| formula | symmetry | system | method | result | experimental value |
|---|---|---|---|---|---|
| GeO | Pmn2₁, #31 | - | rVV10 | lattice parameter along the a axis 3.074 Å; lattice parameter b 4.575 Å; lattice constant c 4.734 Å; ρ 4.422 g/cm³; ⟨dNN⟩ 1.959 Å | - |
| beta-CoGa | - | at 6 GPa | DFT-r2SCAN | lattice parameter along the a axis 2.817 Å; ρ 9.553 g/cm³; ⟨dNN⟩ 2.440 Å; shortest Co nearest-neighbour distance 2.440 Å; maximum distance from Co to its first-shell neighbors 2.440 Å; volumetric strain -2.761 % | CoGa (Pm-3m) at ambient pressure: a = 2.883 Å (diffraction) |
| TaNbPt₂S₆Se₂ | Cm, #8 | -3% biaxial strain in the (001) plane | rVV10 | lattice parameter along the a axis 11.13 Å; lattice parameter b 6.856 Å; lattice constant c 8.269 Å; ρ 7.178 g/cm³; ⟨dNN⟩ 2.449 Å; shortest Nb nearest-neighbour distance 2.384 Å | - |
| Ga₅P₂As₂Sb | R3m, #160 | at 1.5 GPa | DFT-r2SCAN | lattice parameter along the a axis 3.984 Å; lattice constant c 48.92 Å; ρ 5.053 g/cm³; ⟨dNN⟩ 2.404 Å; shortest Ga nearest-neighbour distance 2.335 Å; maximum distance from Ga to its first-shell neighbors 2.622 Å | - |
| Co₄Ni₄AsP₃ | I4mm, #107 | - | DFT-r2SCAN | lattice parameter along the a axis 4.919 Å; lattice constant c 11.17 Å; ρ 7.842 g/cm³; ⟨dNN⟩ 2.173 Å; shortest As nearest-neighbour distance 2.213 Å; maximum distance from As to its first-shell neighbors 2.541 Å | - |
| LiLaAg₂P₂ | P3̄m1, #164 | - | DFT-HSE06 | lattice parameter along the a axis 4.305 Å; lattice constant c 7.014 Å; ρ 6.246 g/cm³; ⟨dNN⟩ 2.677 Å | - |
| CdZn₃Se₃Te | P3m1, #156 | - | DFT-r2SCAN | lattice parameter along the a axis 4.137 Å; lattice constant c 13.81 Å; ρ 5.460 g/cm³; ⟨dNN⟩ 2.514 Å | - |
| Ga₅N₄As | Imm2, #44 | - | DFT-r2SCAN | lattice parameter along the a axis 3.331 Å; lattice parameter b 16.87 Å; lattice constant c 4.682 Å; ρ 6.053 g/cm³; ⟨dNN⟩ 2.000 Å | - |
| KRhSe₂ | R3m, #160 | +1.5% biaxial strain in the (0001) plane | DFT-HSE06 | lattice parameter along the a axis 3.877 Å; lattice constant c 21.47 Å; ρ 5.346 g/cm³; ⟨dNN⟩ 2.711 Å; shortest Se nearest-neighbour distance 2.532 Å; maximum distance from Se to its first-shell neighbors 2.536 Å | - |
| orthorhombic tridymite (SiO2) | C2221 | +1% biaxial strain in the (100) plane | DFT-HSE06 | lattice parameter along the a axis 5.058 Å; lattice parameter b 8.946 Å; lattice constant c 8.431 Å; ρ 2.092 g/cm³; ⟨dNN⟩ 1.607 Å; shortest Si nearest-neighbour distance 1.604 Å | SiO2 (C2221): a = 5.034, b = 8.755, c = 8.212 Å (diffraction, on the paper's own axes); unstrained SiO2 (α-tridymite, C2221): density = 2.26 g/cm³ |
| Ba₂IrNiO₆ | Fm3̄m, #225 | - | DFT-HSE06 | lattice parameter along the a axis 8.035 Å; ρ 7.959 g/cm³; ⟨dNN⟩ 2.125 Å; average distance d_avg from Ba to the 12 nearest atoms 2.842 Å | - |
| BaTeSe₂ | P4mm, #99 | +2% biaxial strain in the (001) plane | DFT-r2SCAN | lattice parameter along the a axis 5.521 Å; lattice constant c 4.320 Å; ρ 5.331 g/cm³; ⟨dNN⟩ 2.997 Å; shortest Se nearest-neighbour distance 2.833 Å; maximum distance from Se to its first-shell neighbors 2.833 Å | - |
| HfSnS2Se2 | P-3m1 | -1.5% biaxial strain in the (0001) plane | r²SCAN+D3(BJ) | lattice parameter along the a axis 3.648 Å; lattice constant c 12.20 Å; ρ 6.132 g/cm³; ⟨dNN⟩ 2.604 Å; shortest S nearest-neighbour distance 2.566 Å; maximum distance from S to its first-shell neighbors 2.566 Å | - |
| ε-InSe | - | - | HSE06+D3 | lattice parameter along the a axis 4.028 Å; lattice constant c 17.12 Å; ρ 5.352 g/cm³; ⟨dNN⟩ 2.640 Å; shortest In nearest-neighbour distance 2.639 Å; maximum distance from In to its first-shell neighbors 2.789 Å | a = 4.005, c = 16.64 Å (X-ray diffraction); InSe (phase not stated): density = 5.55 g/cm³ |
| BaCO₃ | Imm2, #44 | - | DFT-HSE06 | lattice parameter along the a axis 4.138 Å; lattice parameter b 7.220 Å; lattice constant c 5.416 Å; ρ 4.050 g/cm³; ⟨dNN⟩ 1.569 Å | BaCO3 (Pnma): density = 4.29 g/cm³ (293 K) |
| TiV₂Ru | F4̄3m, #216 | at 6 GPa | DFT-r2SCAN | lattice parameter along the a axis 5.992 Å; ρ 7.745 g/cm³; ⟨dNN⟩ 2.594 Å; shortest V nearest-neighbour distance 2.594 Å; maximum distance from V to its first-shell neighbors 2.594 Å; volumetric strain -2.678 % | - |